First-principles data

Y2C in R-3m, -3% biaxial strain in the (0001) plane / DFT (PBEsol) / volume 21.2 Å^3/atom [observed: unstrained Y2C (R-3m): volume 22.71 Å³/atom (diffraction)]
H-phase Ti2AlN, +1% isotropic strain within the (0001) plane / DFT (PBE) / volume 13.4 Å^3/atom
GaAlN2 in R-3m / DFT (PBEsol) (remark: doubtful) / hole effective mass (harmonic mean over directions) 0.863 mₑ
Ca2N in R-3m, +1.5% biaxial strain in the (0001) plane, other dimensions held / revPBE / product of resistivity and electron mean free path in the ab plane 22.69 10⁻¹⁶ Ω m² / ρλ along the c-axis 319.9 10⁻¹⁶ Ω m² / E_strained − E_unstrained 4.540 meV atom⁻¹ / average in-plane stress (tensile positive) 1.922 GPa
YScGaN3 in P3m1, #156 / DFT (PBEsol) / n_avg (long-wavelength limit, mean over directions) 3.138
IrPd in P4/mmm, #123 / DFT (PBE) / near-Fermi-level density of states (DOS, window half-width ≈ 0.4 eV) 1.384 states/eV per atom / mixing enthalpy (reference states: Pd and Ir, both in space group Fm-3m) 187.3 meV atom⁻¹
LiAlO2 in I4_1/amd, #141 / r²SCAN+rVV10 (remark: doubtful: it includes the strain energy of another functional's geometry) / formation energy -3.05 eV atom⁻¹ [observed: LiAlO2 (phase not stated): formation enthalpy -1190 kJ/mol (298 K)]
C in R-3m, #166, +1.2% isotropic strain within the (0001) plane / rev-vdW-DF2 / theoretical VBM–CBM gap 0.00 eV [observed: unstrained C (phase not stated): band gap 5.48 eV (0 K, indirect)]
W2Ge3 in I4/mmm / DFT-LDA / near-Fermi-level density of states (DOS, window half-width ≈ 0.2 eV) 0.503 states/eV per atom
Mo2AsP in P-6m2, on the lattice of Ta2AsP / DFT (PBEsol) / intrinsic resistivity at 300 K 18.0 μΩ cm
rock-salt RbH in Fm-3m, #225 / DFT (PBE) (remark: without LO-TO splitting) / highest optical phonon frequency at Γ 394 cm-1
Lu2InN3 in P-3m1, #164 / DFT (PBEsol) / ρ 10.84 g/cm³ / average nearest-neighbor distance 2.338 Å / a-axis lattice constant 3.345 Å / cell parameter along the c axis 8.012 Å / average Lu-site bond length (6 nearest neighbors) 2.347 Å